With DFT-PBE, we obtain for a (10-10) film of Pt2Al3 (about 11 Å thick) a work function of 4.70 eV. Calculations on the (110) surface of PbSn4Se5 in I4/mmm (12.0 Å film) with DFT-PBEsol (remark: doubtful) yield a surface energy σ of 0.16 J/m2. Calculations on a (100) slab of SnSi2Ge3 in Pmn21 (H-capped slab of thickness 6.2 Å) with DFT-PBE yield a centre-to-centre vertical distance between the film's highest and lowest atoms other than hydrogen of 4.145 Å and a closest contact distance among atoms other than hydrogen of 2.355 Å. With DFT (LDA), we obtain for a (110) slab of zinc-blende ZnO (thickness t = 9.7 Å) (remark: doubtful: it includes the strain energy of another functional's geometry) a surface energy σ of 1.19 J/m2. Experiment gives AlCl3 (C2/m) a volume of 22.09 Å³/atom (diffraction). With vdW-DF-cx, we obtain for AlCl3 in C2/m a cell volume per atom of 22.4 Å^3/atom. Calculations on In2Ga4As5P in Cm with DFT (r2SCAN) yield a D_calc of 5.245 g/cm^3, a nearest-neighbor distance averaged over all atoms of 2.456 Å, a unit-cell edge length a of 21.21 Å, a lattice parameter b of 4.075 Å, a c of 7.098 Å and a lattice angle β of the conventional cell of 109.3 deg. Calculations on a two-dimensional crystal of MnSb2F12 in P-1 (layer count 2) with r2SCAN+rVV10 yield an average electron effective mass of 0.73 m_e. With DFT-PBEsol, we obtain for a (110) slab of B1 LaTe (thickness t = 13.6 Å) a work function of 2.83 eV. With DFT-PBE, we obtain for a (10-10) slab of Ta2NbC3 in P-3m1 (thickness t = 5.4 Å) a work function of 4.32 eV. With MACE-MPA-0 (machine-learned potential), we obtain for BaAgNiP2 in I-4m2 (remark: doubtful: it relaxed to a cell whose proportions differ from the given one's by over 8%) a formation energy from the elements of -0.44 eV atom⁻¹. Calculations on a two-dimensional crystal of NbW2S6 with optB88-vdW yield a DOS within ~0.4 eV of E_F of 0.321 states/eV per atom. With DFT-PBEsol, we obtain for BaTaO3 in Pm-3m a unit-cell edge length a of 4.073 Å. Calculations on the (001) surface of beta-RuP4 in P-1 (11.7 Å film) with PBE0@PBE (remark: doubtful: the step to a band edge, which was taken from another method's bands, may not hold here) yield an ionization potential (IP) of 5.75 eV. Calculations on Hf_Zr⁰ in ordered Hf0.75Zr0.25N in Pm-3m (32 atoms per supercell) with DFT-PBEsol yield an average displacement of first-nearest-neighbor atoms away from the defect site of -0.030 Å and a maximum host-atom displacement Δr_max of 0.030 Å. Calculations on a (001) slab of YTaO4 in P21/c (thickness t = 11.3 Å) with DFT-PBE yield a nearest-neighbor distance averaged over all atoms of 1.979 Å, a slab thickness d between the centres of the outermost atoms of 10.47 Å and a minimum atomic pair distance r_min of 1.858 Å. As measured, Sn (I41/amd) has a = 5.83, c = 3.18 Å (β). With DFT-PBE, we obtain for white tin (Sn) a unit-cell edge length a of 5.931 Å and a c of 3.228 Å. Calculations on ordered Zr0.5Ti0.5SiO4 in P3 with DFT-PBE yield a cell volume per atom of 19.8 Å^3/atom. With r2SCAN+D3(BJ), we obtain for the (110) surface of Li2ClF in P4/mmm (21.2 Å film) an E_vac − E_CBM of 0.72 eV. Calculations on Cd substituting for Sn (3-fold site) in Sn4As3 in R-3m (1 in 16) with DFT-PBE yield a substitution energy of 0.21 eV. Calculations on the (11-20) surface of PbFCl in P63/mmc (6.4 Å film) with DFT (LDA) (remark: doubtful: it includes the strain energy of another functional's geometry) yield a surface energy σ of 0.61 J/m2. Calculations on a (11-20) slab of ordered Ga0.6Al0.4P0.2As0.8 in R3m (thickness t = 6.0 Å) with SevenNet-l3i5 (machine-learned potential) yield a surface energy σ of 0.66 J/m2. In the lab, CoFe (phase not stated) shows a density of 8031 kg/m³. With DFT-PBEsol, we obtain for CoFe in Cmmm a unit-cell edge length a of 2.778 Å, a lattice parameter b of 3.979 Å, a c of 3.938 Å, a D_calc of 8.757 g/cm^3, a nearest-neighbor distance averaged over all atoms of 2.410 Å and a minimum atomic pair distance r_min of 2.410 Å. With DFT-PBE, we obtain for a neutral Sn vacancy in ZnSnAs2 in P3m1 (36-atom cell, from the pure elements) a formation enthalpy of 2.62 eV. Calculations on a (110) slab of L10 CoNi in P4/mmm (thickness t = 6.9 Å) with DFT-PBEsol yield a surface energy σ of 2.78 J/m2. With hybrid DFT (HSE06), we obtain for a two-dimensional crystal of ordered Mo0.75W0.25Te2 an E_vac − E_CBM of 3.46 eV. In the lab, Cu (Fm-3m) shows a mean surface energy of 1.78 J/m². With CHGNet 0.3.0 (machine-learned potential), we obtain for a (001) slab of Cu (thickness t = 7.1 Å) a surface energy σ of 1.02 J/m2. Calculations on a (010) slab of alpha-HGaO2 in Pnma (thickness t = 7.4 Å) with DFT-PBE yield an ionization potential (IP) of 6.71 eV. With PET-MAD-S 1.6 (machine-learned potential), we obtain for a (10-10) slab of wurtzite ZnS in P63mc (thickness t = 9.8 Å) a surface energy σ of 0.50 J/m2. Calculations on Ga_Si in LaRu2Si2 in I4/mmm (1 of 10 replaced) with DFT-PBEsol yield a DOS within ~0.4 eV of E_F of 0.514 states/eV per atom. Calculations on Co_Li in rock-salt LiH (1 of 27 replaced) with DFT (r2SCAN) yield a net μ_spin per cell of 2 μ_B and a largest on-site spin moment of 1.543 μ_B. Calculations on S_Ni⁰ in NiS in P-3m1 (36 atoms per supercell) with DFT-PBEsol yield a DOS within ~0.4 eV of E_F of 0.738 states/eV per atom. Calculations on a neutral Ge interstitial in SnGe6Si in P3m1 (32-atom cell, from the pure elements) with BLYP (remark: doubtful: it includes the strain energy of another functional's geometry) yield a formation enthalpy of 3.37 eV.